Calculated properties

## In7P2As3Sb2 (space group R3m)
r²SCAN results
a: 4.367 angstrom
c-axis length: 75.10 angstrom
density ρ: 5.357 g/cm^3
average nearest-neighbor distance: 2.636 angstrom

## KRhSe$_{2}$ (space group R3m, no. 160), (0001) biaxial strain, ε = +3%
HSE06 results
a: 3.934 angstrom
c-axis length: 21.23 angstrom
density ρ: 5.250 g/cm^3
average nearest-neighbor distance: 2.726 angstrom
shortest Se nearest-neighbour distance: 2.548 angstrom
longest Se–neighbour distance in the first coordination sphere: 2.554 angstrom

## BaCaNi (space group P2$_{1}$/m, no. 11), under uniaxial strain of -1% in the [100] direction
r²SCAN results
a: 6.065 angstrom
length of lattice vector b: 4.209 angstrom
c-axis length: 8.407 angstrom
density ρ: 3.713 g/cm^3
average nearest-neighbor distance: 2.815 angstrom
shortest Ni nearest-neighbour distance: 2.438 angstrom

## GaAl4AsSb4 (space group R3m), -1.5% biaxial strain in the (0001) plane
PBEsol results
a: 4.226 angstrom
c-axis length: 52.93 angstrom
density ρ: 4.500 g/cm^3
average nearest-neighbor distance: 2.582 angstrom
shortest Al nearest-neighbour distance: 2.458 angstrom
longest Al–neighbour distance in the first coordination sphere: 2.660 angstrom

## Li$_{2}$SrPbSb$_{2}$ (space group P$\bar{3}$m1, no. 164)
HSE06 results
a: 4.841 angstrom
c-axis length: 7.851 angstrom
density ρ: 5.755 g/cm^3
average nearest-neighbor distance: 2.998 angstrom

## ScTe (space group P6$_{3}$/mmc, no. 194), at p = 3 GPa
r²SCAN results
a: 4.070 angstrom
c-axis length: 13.61 angstrom
density ρ: 5.873 g/cm^3
average nearest-neighbor distance: 2.879 angstrom
shortest Sc nearest-neighbour distance: 2.858 angstrom
longest Sc–neighbour distance in the first coordination sphere: 2.945 angstrom
measured: ScTe (P63/mmc) at ambient pressure: a = 4.097, c = 13.602 Å (293 K, diffraction); ScTe (hexagonal, P63/mmc) at ambient pressure: density = 5.65 g/cm³ (298 K)

## LuHOSe (space group P2$_{1}$/m, no. 11)
r²SCAN results
a: 5.596 angstrom
length of lattice vector b: 3.925 angstrom
c-axis length: 6.327 angstrom
density ρ: 7.097 g/cm^3
average nearest-neighbor distance: 1.745 angstrom
lattice parameter β (conventional cell): 114.2 °

## SiSe$_{2}$ (space group Ibam, no. 72), at p = 2 GPa
HSE06+D3 results
a: 5.637 angstrom
length of lattice vector b: 9.490 angstrom
c-axis length: 5.765 angstrom
density ρ: 4.006 g/cm^3
average nearest-neighbor distance: 2.265 angstrom
shortest Se nearest-neighbour distance: 2.265 angstrom
measured: SiSe2 (Ibam): a = 6.003 Å (quoted from Pearson's Handbook, on the paper's own axes); SiSe2 (Ibam) at ambient pressure: density = 3.65 g/cm³

## Rb2HfBr4I2 (space group C2/m), -1.2% uniaxial strain along [010]
r²SCAN results
a: 13.80 angstrom
length of lattice vector b: 7.624 angstrom
c-axis length: 7.832 angstrom
density ρ: 4.487 g/cm^3
average nearest-neighbor distance: 2.894 angstrom
shortest I nearest-neighbour distance: 2.874 angstrom

## MgPd5Al4 (space group P4/mmm)
r²SCAN results
a: 3.058 angstrom
c-axis length: 15.57 angstrom
density ρ: 7.577 g/cm^3
average nearest-neighbor distance: 2.634 angstrom

## In$_{2}$AlP$_{3}$ (space group P3m1, no. 156)
r²SCAN results
a: 4.070 angstrom
c-axis length: 9.990 angstrom
density ρ: 4.050 g/cm^3
average nearest-neighbor distance: 2.455 angstrom

## Y2HfTi3Ir4 (space group C222)
r²SCAN results
a: 6.057 angstrom
length of lattice vector b: 10.78 angstrom
c-axis length: 6.068 angstrom
density ρ: 10.63 g/cm^3
average nearest-neighbor distance: 2.683 angstrom
shortest Hf nearest-neighbour distance: 2.614 angstrom

## K$_{2}$PdO$_{2}$ (space group Immm, no. 71)
r²SCAN results
a: 3.133 angstrom
length of lattice vector b: 6.045 angstrom
c-axis length: 8.499 angstrom
density ρ: 4.470 g/cm^3
average nearest-neighbor distance: 2.332 angstrom
average bond length from K to its 17 closest atoms: 3.174 angstrom
measured: a = 8.523, b = 6.089, c = 3.119 Å (X-ray diffraction, on the paper's own axes), density = 4.436 g/cm³ (X-ray density, X-ray diffraction)

## Cs$_{2}$KInBr$_{4}$ (space group P2/m, no. 10), at p = 3 GPa
r²SCAN results
a: 8.171 angstrom
length of lattice vector b: 4.597 angstrom
c-axis length: 8.194 angstrom
density ρ: 4.203 g/cm^3
average nearest-neighbor distance: 3.248 angstrom
shortest Br nearest-neighbour distance: 3.172 angstrom

## ordered In0.25Ga0.25Al0.5N (space group R-3m, rhombohedral), at 20 GPa
r²SCAN results
a: 2.928 angstrom
c-axis length: 28.98 angstrom
density ρ: 6.819 g/cm^3
average nearest-neighbor distance: 2.045 angstrom
shortest Al nearest-neighbour distance: 2.005 angstrom
longest Al–neighbour distance in the first coordination sphere: 2.022 angstrom

## Sc$_{6}$As$_{2}$PSe$_{3}$ (space group C2/m, no. 12), under uniaxial strain of +1.2% in the [100] direction
r²SCAN results
a: 12.30 angstrom
length of lattice vector b: 5.422 angstrom
c-axis length: 7.656 angstrom
density ρ: 4.711 g/cm^3
average nearest-neighbor distance: 2.692 angstrom
shortest P nearest-neighbour distance: 2.663 angstrom